Calculated properties

| Compound | Space group | Case | Theory | Remark | Result | measured |
|---|---|---|---|---|---|---|
| AlInO2 | I4mm | - | MACE-MPA-0 (machine-learned potential) | without LO-TO splitting | maximum zone-center phonon frequency (no LO-TO splitting) 545 cm⁻¹ | - |
| LuMgNO | P4/mmm | +1% biaxial strain in the (110) plane | r2SCAN | - | total energy per atom referenced to zero strain 2.850 meV atom⁻¹; average in-plane stress (tensile positive) 3.747 GPa | - |
| Mo2Si | I4/mcm | - | r2SCAN | - | volume 14 Å³ per atom | - |
| lanthanum yttrium oxide | P21/m | - | r2SCAN | - | calculated E_gap 4.4 eV | - |
| HgTl2F2 | I4/mmm | - | r2SCAN | - | unit-cell edge length a 4.205 Å; unit-cell edge length c 14.13 Å; calculated density 8.602 g/cm3; average nearest-neighbour interatomic distance 2.752 Å; average distance between F and its 4 nearest neighbours 2.525 Å | - |
| BaSrAgBi | F-43m | at 2 GPa | PBEsol+D3 | - | lowest Γ-point phonon frequency excluding acoustic modes (imaginary reported as negative) 67.96 cm⁻¹ | - |
| LaPdZn2Al | Imm2 | - | MACE-MPA-0 (machine-learned potential) | - | compression modulus 66 GPa | - |
| HfSn2 | I4/mcm | - | r2SCAN | without LO-TO splitting | maximum zone-center phonon frequency (no LO-TO splitting) 199 cm⁻¹ | - |
| beta-silicon carbide | - | +1.5% biaxial strain in the (111) plane | GAM | - | volume 11 Å³ per atom | unstrained SiC (F-43m): volume = 10.35 Å³/atom (diffraction) |
| titanium orthosilicate | Cmmm | - | r²SCAN+D3(BJ) | - | largest normal-mode wavenumber at the simulation cell's Brillouin-zone center 883.6 cm⁻¹ | - |
| TaNbCu3Al3 | P4mm | - | r²SCAN+D3(BJ)-ATM | - | volume 14 Å³ per atom | - |
| SnGeSSe | Pmn21 | - | r²SCAN+rVV10 | - | unit-cell edge length a 3.869 Å; lattice parameter b 11.14 Å; unit-cell edge length c 4.483 Å; calculated density 5.195 g/cm3; average nearest-neighbour interatomic distance 2.591 Å; average distance between Se and its 3 nearest neighbours 2.569 Å | - |